## Li<sub>3</sub>In (space group Fm-3m, No. 225)
r2SCAN+rVV10 results
magnetization M: 0.00 μB/atom

## Bi8CuIn3Nb4O28 (space group P1)
DFT-r2SCAN results
remark: the magnetic order is undecided
magnetization M: 0.05 μB/atom

## normal spinel cobalt gallate, (100) slab
r2SCAN+U+rVV10 results
remark: may be polar
surface energy: 2.04 J/m2

## Cu2MgSiTeSe3 (space group Cm)
DFT-HSE06 results
theoretical lowest direct bandgap: 1.79 eV
theoretical band gap with SOC: 1.70 eV

## cadmium(II) oxide (space group Fm-3m, No. 225), interstitial F
the study of a defect (r2SCAN, against HSE06's band edges) results
formation energy of the defect with the Fermi level at mid-gap, under growth conditions that favour it: 1.89 eV
energy to form the interstitial from its elemental reservoir at a mid-gap Fermi level: -1.15 eV

## ordered CdSe<sub>0.5</sub>S<sub>0.5</sub> (space group P-4m2, No. 115)
DFT-r2SCAN results
volume: 27.0 Å³ per atom

## MgNi3B2 (space group P6422)
DFT-r2SCAN results
modulus of rigidity (G): 97 GPa
elastic modulus: 252 GPa

## C<sub>8</sub>F<sub>8</sub> (space group I4<sub>1</sub>/a, No. 88)
r2SCAN+rVV10 results
formation enthalpy: -0.94 eV per atom

## Hg5Se4S (space group R3m)
r2SCAN+rVV10 results
formation enthalpy: -0.22 eV per atom

## Mg2NiIrO6 (space group P21/c)
DFT-r2SCAN results
modulus of rigidity (G): 77 GPa
elastic modulus: 199 GPa

## Cu4AgZn5 (space group P4/mmm)
DFT-r2SCAN results
formation enthalpy: -0.09 eV per atom

## PdPt<sub>31</sub>S<sub>32</sub> (space group Immm, No. 71)
DFT-r2SCAN results
formation enthalpy: -0.54 eV per atom

## Sc<sub>2</sub>OsAu (space group Fm-3m, No. 225), (331) slab
r2SCAN+rVV10 results
work function: 3.82 eV

## ditantalum boride (space group I4/m, No. 87), (101) slab
DFT-r2SCAN results
surface energy: 3.38 J/m2

## TaMoB (space group Cmcm, No. 63), (101) slab
DFT-r2SCAN results
work function: 4.64 eV

## beta-tantalum oxynitride (space group P2<sub>1</sub>/c, No. 14)
DFT-HSE06 results
theoretical lowest direct bandgap: 3.36 eV
theoretical band gap with SOC: 3.12 eV
experiment: smallest direct gap = 2.67 eV (powder, optical), band gap = 2.29 eV

## Nb4AlC2 (space group Cmcm)
DFT-r2SCAN results
modulus of rigidity (G): 114 GPa
elastic modulus: 291 GPa

## Sc<sub>2</sub>Ti<sub>2</sub>O<sub>7</sub> (space group C2/m, No. 12), vanadium substitutional on Ti
r2SCAN, against HSE06's band edges results
donor ionization energy: 2.09 eV
energy of the defect's acceptor level (E<sub>VBM</sub> = 0): 4.03 eV
depth of the defect's deepest level from the nearer band edge: 2.09 eV

## CsCl-type RhZn, interstitial N
DFT-r2SCAN results
interstitial nitrogen binding energy: -1.77 eV
excess volume of the cell with one added N atom over the pristine cell: 9.8 Å³
N-induced change in net cell magnetic moment (one atom added): 0.00 μ_B

## NaBi<sub>5</sub>Ta<sub>4</sub>O<sub>18</sub> (space group Cm, No. 8)
DFT-HSE06 results
volume: 13.7 Å³ per atom

## PbY<sub>2</sub>O<sub>2</sub> (space group I4/mmm, No. 139)
DFT-PBEsol results
volume: 20.1 Å³ per atom

## ordered Mg<sub>0.5</sub>Hg<sub>0.25</sub>Cd<sub>0.25</sub>S (space group I-42m, No. 121)
r2SCAN+U, scaled to measurement results
r2SCAN+U-derived photon energy of Mn(II) emission: 2.13 eV

## TaNi<sub>15</sub>Sb<sub>4</sub> (space group P4/mmm, No. 123)
DFT-r2SCAN results
remark: the magnetic order is undecided
magnetization M: 0.12 μB/atom

## chalcopyrite LiInTe2 (space group I-42d), (102) surface
DFT-r2SCAN results
ΔE<sub>ads</sub> of undissociated H<sub>2</sub> at the r²SCAN level: -0.09 eV

## sphalerite (zinc sulphide)
optB86b-vdW results
magnetization M: 0.00 μB/atom

## ordered Ba<sub>0.8</sub>Sr<sub>0.2</sub>ZrO<sub>3</sub> (space group R-3m, No. 166)
DFT-r2SCAN results
bulk modulus B<sub>0</sub>: 164 GPa

## Fe<sub>13</sub>Ti<sub>7</sub>O<sub>30</sub> (space group P1, No. 1)
r2SCAN+U results
bulk modulus B<sub>0</sub>: 191 GPa

## Gd3BiTa12O36 (space group Cm), (010) surface
DFT-r2SCAN results
surface energy: 1.27 J/m2

## pyrite-type copper disulfide
DFT-r2SCAN results
density: 4.38 g/cc
energy relative to the most stable decomposition products: 11 meV per atom
crystal binding energy relative to isolated atoms: 3.44 eV per atom
N(E<sub>F</sub>): 0.48 per eV per atom
experiment: density = 4.24 g/cm³ (pyrite type)

## NaH<sub>8</sub>BC<sub>4</sub>O<sub>4</sub> (space group C2/c, No. 15)
derived from HSE06, and from the study of self-trapping (r2SCAN+rVV10, with the carrier's self-interaction removed), with any spin-orbit correction results
theoretical bandgap with any SOC correction, minus the depth of the hole polaron level: 4.76 eV

## BaCdBi<sub>2</sub> (space group I4/mmm, No. 139)
DFT-r2SCAN results
bulk modulus B<sub>0</sub>: 34 GPa

## Zr<sub>2</sub>TcIn (space group P4/mmm, No. 123)
r2SCAN+rVV10 results
magnetization M: 0.00 μB/atom